Computed values

[PBEsol] Fe3Al2Si3 (P-1): volume = 12 Å³ per atom [experiment: volume = 12.54 Å³/atom (293 K, diffraction)]
[PBE+D3(BJ)] Sn2S2SeTe (No. 156), neutral Va_Se defect, 24-atom cell: mean density of states in a window of roughly ±0.4 eV centred on EF = 0.297 states/eV per atom
[PBEsol+D3(BJ)] ordered GaSe0.5S0.5 (No. 164), isolated sheet, 4 layers: E_vac − E_CBM = 4.1 eV
[MACE-MPA-0 (machine-learned potential)] La4Y2O9 (No. 156), Ba_La defect (site 3 of 4), 1 in 12: substitutional energy = 3.1 eV
[PET-OMAD-S (machine-learned potential)] Ru(0 0 1) (No. 225), 9.4 Å film: γ_surf = 3.3 J/m²
[HSE06@PBE] WSeTe (No. 6), isolated sheet, 2 layers: IP = 4.9 eV
[revPBE] body-centered cubic V: mean density of states in a window of roughly ±0.2 eV centred on EF = 1.708 states/eV per atom, average Fermi velocity = 4.079 10⁵ m/s
[rSCAN] Cu2FeGeS4 (No. 42), Li_Fe defect, 1 in 4 (remark: doubtful: the moment doesn't fit the electron count, so bands are partly filled on this k-mesh): net μ_spin per cell = 3.425 μ_B, largest single-site spin moment (m_max) = 3.356 μ_B
[PBE] ordered Ga0.5Al0.5As (No. 10), Ge_As defect (next to 1 Al, 1 As and 2 Ga), 1 in 16 (remark: doubtful: it includes the strain energy of another functional's geometry): substitutional energy = 0.9 eV
[HSE06] alpha-LiH2N: theoretical largest Eg near the Fermi energy = 4.910 eV, theoretical gap between the highest occupied and lowest unoccupied levels = 4.910 eV
[SevenNet-0+D3(BJ) (machine-learned potential)] GeSiO4 (P21), (100) surface, 4.4 Å film: γ_surf = 0.6 J/m²
[PBE] BaTeS2 (P-421m), (100) surface, 3.6 Å film (remark: doubtful: it includes the strain energy of another functional's geometry): γ_surf = 0.4 J/m²
[SevenNet-l3i5 (machine-learned potential)] ZrO2 (No. 62): volume = 22 Å³ per atom [experiment: ZrO2 (P21/c): volume = 11.73 Å³/atom (298 K, diffraction)]
[PET-OMat-S (machine-learned potential)] NiZnInSb (P3m1): volume = 20 Å³ per atom
[PBE] MoSTe, neutral Te vacancy in a sheet, under +1% of biaxial strain in its plane, 36-atom cell (remark: doubtful): IP = 4.4 eV
[rev-vdW-DF2] PbSe (No. 63), isolated sheet, 3 layers: E_vac − E_CBM = 3.7 eV [experiment: PbSe (Fm-3m): electron affinity = 4.2 eV]